Simulation summary

K₂SiAs₂ [Ibam] / r²SCAN / heat of formation: -0.59 eV/atom
SrSnGeO₅ [C2/c] / r²SCAN / ρ_calc: 5.50 g/cm3 / formation energy ΔE_cp relative to the most competing phases: -21 meV/atom / atomisation energy per atom: 5.19 eV/atom
Li₂Ag₅Cd₅ [C2/m] / r²SCAN / magnetization M: 0.00 Bohr magnetons per atom
beta-Li₃VO₄ / r²SCAN / heat of formation: -2.56 eV/atom
Bi3SbSe6 [R3m], (11-20) surface / r²SCAN+rVV10 / γ_surf: 0.56 J m⁻²
tephroite (Mn₂SiO₄) / time-dependent r²SCAN / main EELS peak energy (TDDFT): 23.2 eV
PdAu₃ [I4/mmm] / r²SCAN / G: 29 GPa / Young modulus: 81 GPa
Cd₄TeSe₃ [Pmm2] / strained cells' levels (r²SCAN, without spin-orbit coupling) / hole deformation potential Ξ_h: 2.1 eV
Mn₃Pd₅ [Cmmm], j: 1.1, double counting: fixed, bands: r2scan, kelvin: 600 / r²SCAN+DMFT at 600 K with J = 1.1 eV and a fixed double counting, paramagnetic, with an assumed rate for phonons / ρ (paramagnetic, DMFT, T = 600 K): 62 μΩ-cm / paramagnetic DMFT Seebeck coefficient at 600 K: 17.9 μV/K
Zr₄NiRu₃ [Im3̄m] / r²SCAN / bulk elastic modulus: 179 GPa
GeSi7O16 [P3121] / r²SCAN, static, by perturbation theory / largest static nonlinear optical coefficient d for parallel polarisations: 0.48 pm/V / static Kurtz–Perry effective NLO coefficient d_KP: 0.328 pm/V
B19 AuCd [Pmma] / r²SCAN / atomic volume: 18.8 A^3/atom [experiment: volume = 18.27 Å³/atom (diffraction)]
RhB [P63/mmc] / r²SCAN, from the Fermi surface / ⟨ω_p⟩: 4.84 eV
GaAsO₄ [Cmmm] / r²SCANh / atomic volume: 9.4 A^3/atom [experiment: GaAsO4 (P3121): volume = 13.61 Å³/atom (173 K, diffraction)]
La(CN₂)Cl [P2₁/m] / HSE / theoretical direct gap E_g^dir: 5.05 eV
(0 1 0) La₃P₂S surface [Immm] / r²SCAN+rVV10 / γ_surf: 0.83 J m⁻²
Ca₃Ga₄ [Immm] / anisotropic Eliashberg theory in r²SCAN / T_c (anisotropic Eliashberg, r2SCAN, any SOC correction included): 0.5 K
InGeSe [R3̄m] / Boltzmann equation in r²SCAN+rVV10 / fraction of the phonon thermal conductivity carried by interband tunneling at 300 K (r2SCAN BTE): 0.00 % / ratio of the largest to the smallest principal lattice thermal conductivity at 300 K in r2SCAN with van der Waals interactions: 8.4 / minimum over directions of the lattice thermal conductivity κ_l at 300 K from r2SCAN Boltzmann transport: 1.93 W/(m K) / average frequency-normalised phonon broadening at 300 K from r2SCAN including dispersion interactions: 0.6 % / κ_l,avg (300 K, phonon BTE, r2SCAN): 11.46 W/(m K)
Tl₂Te₃O₇ [P1̄] / HSE / theoretical VBM–CBM gap: 3.86 eV
(1 0 3) ErWC₂ surface [Pnma] / r²SCAN / workfunction: 3.53 eV
RhAs [Pnma], (210) surface / r²SCAN / γ_surf: 0.90 J m⁻²
(0001) Y₁₀In₃Bi₃ surface [P6̄2m] / r²SCAN+rVV10 / γ_surf: 0.99 J m⁻²
Eu2SbI [R-3m] / HSE / theoretical VBM–CBM gap: 1.21 eV
ErBiO3 [Pnma], temperature: 300 / r²SCAN / phonon thermal conductivity along the c axis at 300 K from r2SCAN Boltzmann transport calculations: 5.16 W/(m K)